Computed values

| compound | symmetry | case | method | result | experiment |
|---|---|---|---|---|---|
| ZnGeN₂ | I-42d | (001) in-plane biaxial strain of +0.5% | N12 | computed smallest valence-to-conduction band gap at the same k-point 1.972 eV | unstrained ZnGeN2 (Pna21): band gap = 3.2 eV (powder, diffuse reflectance at room temperature) |
| SnMgLi₂Se₄ | P2/m | - | HLE16 | computed smallest valence-to-conduction band gap at the same k-point 0.562 eV | SnMgLi2Se4 (orthorhombic diamond-like, Pmn21): band gap = 2.62 eV (powder, 300 K, UV-vis-NIR diffuse reflectance) |
| Sn₃ZrS₇Se | P3m1 | strained +1.12% in shear between [11-20] and [1-100] | HSE06+D3(BJ) | computed smallest valence-to-conduction band gap at the same k-point 1.770 eV; E_strained − E_unstrained 0.469 meV atom⁻¹; shear component of the stress tensor 0.609 GPa | - |
| B₇P₂As₃Sb₂ | R3m | (11-20) in-plane biaxial strain of +2.4% | HSE06 | computed smallest valence-to-conduction band gap at the same k-point 1.839 eV; E_strained − E_unstrained 17.43 meV atom⁻¹; half-trace of the in-plane stress tensor (compression negative) 7.858 GPa | - |